Formula & Space group & Case & experimental value & Theory & Remark & Result \\
\hline
BiSbSeTe2 & - & sheet & - & PBE & - & harmonic mean of the directional hole effective masses 0.310 mₑ \\
MnHgSe2 & Cm & +3% uniaxial strain along [001] & - & PBE & - & unit-cell parameter a 7.375 Å; b 4.247 Å; c-axis lattice parameter 7.603 Å; ρ 6.174 g/cm3; average nearest-neighbor distance 2.575 Å; minimum first-shell distance around Mn 2.534 Å \\
Cr6Cu2CN & Fm-3m, cubic & +2.4% (111) biaxial strain & - & PBEsol & - & density of states within about 0.2 eV of the Fermi energy 1.338 states/eV per atom; strain-induced change in total energy 11.60 meV atom⁻¹; mean in-plane stress (negative in compression) 7.341 GPa \\
TlPbCl2Br & Pmma, orthorhombic & - & - & LDA & - & ΔHf -1.08 eV atom⁻¹ \\
Cd8S7Se & P3m1 & +3% uniaxial strain along [1-100] & - & PET-OMAD-S (machine-learned potential) & - & volume 25.3 Å3/atom \\
wurtzite gallium nitride & - & at p = 6 GPa & GaN (P63mc) at ambient pressure: static permittivity = 9 (300 K) & PBE & - & static k value 10.3 \\
ZrTi2N3 & P2/m, monoclinic & uniaxial [010] strain of -2.4% & - & PET-OMAD-S (machine-learned potential) & - & volume 10.1 Å3/atom \\
ZrMoN2 & P-6m2, hexagonal & +1% (0001) biaxial strain & - & LDA & - & density of states within about 0.2 eV of the Fermi energy 0.580 states/eV per atom; average vF 2.804 10⁵ m/s \\
YSc5GaN7 & Cm & +1.6% biaxial strain in the (001) plane & - & PET-OMAD-S+D3(BJ) (machine-learned potential) & - & volume 11.4 Å3/atom \\
Co2Sn & P63/mmc, hexagonal & at p = 6 GPa & Co2Sn (P63/mmc) at ambient pressure: a = 4.109, c = 5.18 Å (diffraction) & r²SCAN & - & unit-cell parameter a 4.260 Å; c-axis lattice parameter 5.069 Å; ρ 9.865 g/cm3; average nearest-neighbor distance 2.484 Å; average Sn-site bond length (11 nearest neighbors) 2.641 Å \\
Cs2NaAgF6 & Fm-3m & - & - & LDA+SOC & - & density of states within about 0.2 eV of the Fermi energy 0.927 states/eV per atom \\
SbFeCTe & Pmn21, orthorhombic & constrained to the RuFeCTe lattice & - & revPBE & - & net magnetization 0.00 μB per atom \\
TiNiSi4 & Amm2, orthorhombic & at p = 8 GPa & - & PBE & - & unit-cell parameter a 3.569 Å; b 3.498 Å; c-axis lattice parameter 12.23 Å; ρ 4.762 g/cm3; average nearest-neighbor distance 2.446 Å; minimum first-shell distance around Ni 2.434 Å \\
TiMo2Ni9 & R3m, rhombohedral & - & - & SCAN & doubtful: it includes the strain energy of another functional's geometry & ΔHf -0.14 eV atom⁻¹ \\
MoSSe & P-6m2, hexagonal & +3.6% (0001) biaxial strain & - & PBE+D3(BJ) & - & strain-induced change in total energy 33.92 meV atom⁻¹; mean in-plane stress (negative in compression) 7.940 GPa \\
antimony trifluoride (SbF3) & Fm-3m, cubic & - & - & PET-OMAD-S (machine-learned potential) & - & lowest zone-centre optic mode frequency (negative when imaginary) -206.3 cm-1 \\
TaNbW2 & P2/m & - & - & SevenNet-0 (machine-learned potential) & - & ΔHf -0.15 eV atom⁻¹ \\
RbLaS2 & R-3m, rhombohedral & -2.4% (10-10) biaxial strain & RbLaS2 (R-3m): optical gap = 3.84 eV (at room temperature, from photoluminescence excitation spectra, on an Eu-doped single crystal) & HSE06@PBE & - & calculated E_gap 3.43 eV \\
NiCu2Al & R-3m, rhombohedral & - & - & EAM (force field) & - & bulk modulus B0 77 GPa \\
SnSi5 & Imm2, orthorhombic & - & - & MACE-MPA-0 (machine-learned potential) & - & volume 22.8 Å3/atom \\
W2ReO9 & Cmmm & +1.5% uniaxial strain along [100] & - & LDA & doubtful & density of states within about 0.4 eV of the Fermi energy 0.141 states/eV per atom \\
Mg3Zn2CdS3Se3 & P31m, trigonal & uniaxial [0001] strain of +2.4% & - & r2SCAN+D4 & - & volume 23.7 Å3/atom \\
B-tantalum pentoxide & - & at p = 2 GPa & - & PBEsol & doubtful & harmonic mean of the directional hole effective masses 4.244 mₑ \\
SiSn & P63mc & +1% uniaxial strain along [1-100] & - & PBEsol & - & strain averaged over the two transverse directions -0.217 % \\
wurtzite indium arsenide & P63mc, hexagonal & - & InAs (wurtzite, P63mc): band gap = 0.48 eV (nanostructure, 10 K, polarized photocurrent spectroscopy) & r²SCAN & doubtful: the gap is so narrow that the bands may be crossed or inverted & calculated direct gap Eg,dir 0.135 eV \\
TiMo2NiGe8 & Pm, monoclinic & -3% (010) biaxial strain & - & PBEsol & - & density of states within about 0.4 eV of the Fermi energy 0.358 states/eV per atom \\
CdTeMoO6 & P-421m, tetragonal & ε_biax = +2.4% in the (001) plane, all other strains zero & - & PBE+D3(BJ) & without LO-TO splitting & ω_max(Γ) 933 cm-1 \\
CdInAlO4 & R3m, rhombohedral & - & - & PBEsol & - & calculated direct gap Eg,dir 1.086 eV \\
TiTaRuCo & Pmmm & on the lattice of TiTaRuAl & - & PBEsol & - & density of states within about 0.2 eV of the Fermi energy 1.175 states/eV per atom; average vF 2.896 10⁵ m/s; near-EF spin polarization -25.01 %; highest spin moment of any atom 1.322 μ_B; ħω_p (directional average) 5.119 eV; mean ρ0 × λ over crystal directions 7.572 10⁻¹⁶ Ω m² \\
GaAlAsSb & Pmm2, orthorhombic & constrained to the GaAlPSb lattice & - & PBEsol & - & lowest zone-centre optic mode frequency (negative when imaginary) 53.87 cm-1 \\
Al3PAsSb & Imm2, orthorhombic & - & - & HSE03 & - & calculated direct gap Eg,dir 1.678 eV \\
Y3NiAlS7 & P63, hexagonal & -1% (0001) biaxial strain & - & PBE & not the ground state & strain-induced change in total energy 1.579 meV atom⁻¹; mean in-plane stress (negative in compression) -1.022 GPa \\